Compound, Symmetry, System, Functional, Remark, Result, experimental value
Cu1 Ni1 Ti1, "I4mm, tetragonal", -, DFT-r2SCAN, -, E_form -0.3 eV per atom, -
NaAgPtCl6, P312, -, DFT-HSE06, -, computed minimum direct energy gap 2.651 eV, -
YO2, P-1, -, MS-B86bl, -, computed E_gap 0.0 eV, -
Ag1 Ca2 Ga1, "P4/mmm, tetragonal", -, r2SCAN+SOC, doubtful, avg. Fermi velocity vF 5.887 10⁵ m/s, -
Br4 Co1 Cu2, "I-42m, tetragonal", -, r2SCANh, -, largest atomic spin magnetic moment 2.591 μB, -
Sn1 Y1 Zr1, "P4/nmm, tetragonal", -, optB88-vdW, without LO-TO splitting, highest-frequency Γ mode without LO–TO splitting 200 1/cm, -
ordered CsAuTe0.5Se2.5, "C2, monoclinic", -, DFT-r2SCAN, -, CBM effective mass 0.41 m0, -
Al6 As5 Sb1, "P-4m2, tetragonal", pressure: 3 GPa, GFN1-xTB (tight binding), -, mean atomic volume 21 Å^3/atom, -
SrSeO4, I41/a, -, PET-MAD-S 1.6 (machine-learned potential), -, mean atomic volume 14 Å^3/atom, SrSeO4 (P21/c): volume 14.52 Å³/atom (diffraction)
chalcopyrite zinc germanium phosphide, -, ε_biax = -1.5% in the (001) plane, DD-RSH-CAM, -, computed E_gap 1.8 eV, unstrained ZnGeP2 (I-42d): band gap 2.2 eV
TaGaSCl4, C2, -, DFT (LDA), doubtful: it includes the strain energy of another functional's geometry, E_form -1.2 eV per atom, -
ordered CdSe0.8Te0.2, "I4/m, tetragonal", -, SevenNet-l3i5 (machine-learned potential), -, "stiffness matrix element C44 23.74 GPa; highest Γ-point phonon frequency of the simulation cell 153.4 1/cm; Poisson's ratio from the Hill-averaged bulk and shear moduli 0.317; speed of sound (longitudinal, polycrystalline) 3.723 km/s; aggregate shear-wave velocity VS 1.927 km/s; θD from the mean sound velocity 220.3 K", -
titanium orthosilicate, "Cmmm, orthorhombic", "[010], [001] shear strain component = +1.5%", PET-MAD-S 1.6 (machine-learned potential), -, mean phonon thermal conductivity κph at a temperature of 300 K 22.88 W/m-K; average lattice thermal conductivity of the isotopically pure crystal at 300 K 23.06 W/m-K, -
Hf1 In1 Ni1 Rh1, "F-43m, cubic", -, DFT-HSE06, -, mean atomic volume 16 Å^3/atom, -
Cl2 Hf1 I4 K2, "C2/m, monoclinic", under uniaxial strain of -1.2% in the [001] direction, LAK, -, computed E_gap 2.6 eV, -
TeO2, C2, at 6 GPa, DFT-HSE06, -, mean atomic volume 14 Å^3/atom, TeO2 (P41212) at ambient pressure: volume 14.70 Å³/atom (diffraction)
Br6 Cs1 Hg1 In1, "P312, trigonal", -, r2SCAN+D3(BJ)-ATM, without LO-TO splitting, highest-frequency Γ mode without LO–TO splitting 184 1/cm, -
As1 H1 K1 Na1, "P3m1, trigonal", -, DFT-PBEsol, -, lowest Γ-point phonon frequency excluding acoustic modes (imaginary reported as negative) 60.42 1/cm, -
fluorite-type cobalt disilicide, -, under uniaxial strain of -3% in the [111] direction, DFT-PBEsol, -, DOS near EF (about ±0.2 eV) 0.340 states/eV per atom; avg. Fermi velocity vF 7.396 10⁵ m/s; direction-averaged ωp 6.499 eV; basal-plane Drude plasma energy ħω_p 6.453 eV; c-axis Drude plasma frequency 6.590 eV; ρ × λ (directional average) 9.159 10⁻¹⁶ Ω m², unstrained CoSi2 (Fm-3m): plasma energy 5.8 eV (optical)
C6 Si2 V1 W3, "P3m1, trigonal", -, DFT-r2SCAN, -, mean atomic volume 12 Å^3/atom, -
fct iron platinum, -, -, MACE-MPA-0 (machine-learned potential), without LO-TO splitting, highest-frequency Γ mode without LO–TO splitting 198 1/cm, -
Ag1 Cu1 Mg1 Sn1 Te4, "I-4, tetragonal", -, DFT (LDA), doubtful: it includes the strain energy of another functional's geometry, E_form -0.2 eV per atom, -
I3 K1 Sr1, "Cmcm, orthorhombic", pressure: 4 GPa, PET-MAD-S 1.6 (machine-learned potential), -, mean atomic volume 37 Å^3/atom, -
ordered Mg0.5Cd0.25Zn0.25Te, "P-4m2, tetragonal", ε_biax = +2% in the (110) plane, PET-OMAD-S (machine-learned potential), -, mean atomic volume 33 Å^3/atom, -
Cr1 Se6 Ti5, "P-31m, trigonal", -, DFT-PBEsol, -, "Poisson's ratio from the Hill-averaged bulk and shear moduli 0.201; speed of sound (longitudinal, polycrystalline) 5.470 km/s; aggregate shear-wave velocity VS 3.345 km/s; θD from the mean sound velocity 431.9 K", -
ordered Ga0.6Al0.4As, "I-4m2, tetragonal", at the lattice parameters of Ga3Al2P5, DFT-r2SCAN, -, computed E_gap 1.6 eV, "Ga0.6Al0.4As (alloy, F-43m): band gap 1.92 eV (film, 296 K, band-edge photoluminescence peak energy, composition by AES)"
H6 Pd1 Rb2, "Fm-3m, cubic", "uniaxial ε_[110] = +1.6%, ε⊥ = 0", DFT-PBEsol, -, computed minimum direct energy gap 3.438 eV, -
Ca6SnPbNF, F-43m, -, DFT-PBEsol, -, "Voigt–Reuss–Hill shear modulus 40.03 GPa; modulus of elasticity (Hill average) 94.08 GPa; highest Γ-point phonon frequency of the simulation cell 421.8 1/cm; ΔH_mix relative to Ca6Pb2NF (Fm-3m) and Ca6Sn2NF (Fm-3m) 0.309 meV/atom; Poisson's ratio from the Hill-averaged bulk and shear moduli 0.175; speed of sound (longitudinal, polycrystalline) 4.845 km/s", -
S6 Ti1 Zr2, "C2/m, monoclinic", -, r2SCAN+D3(BJ), -, mean Zr–neighbor distance (6 nearest neighbors) 2.550 Å, -
Hf1 Pt1 Se6 Zr1, "P3m1, trigonal", -, DFT (LDA), -, DOS near EF (about ±0.2 eV) 0.166 states/eV per atom, -
B3 C1 Hf4, "P4/mmm, tetragonal", -, MACE-MPA-0 (machine-learned potential), -, mean atomic volume 14 Å^3/atom, -
Pb4STe3, C2/m, -0.75% uniaxial strain along [010], DFT-HSE06, -, computed minimum direct energy gap 1.135 eV, -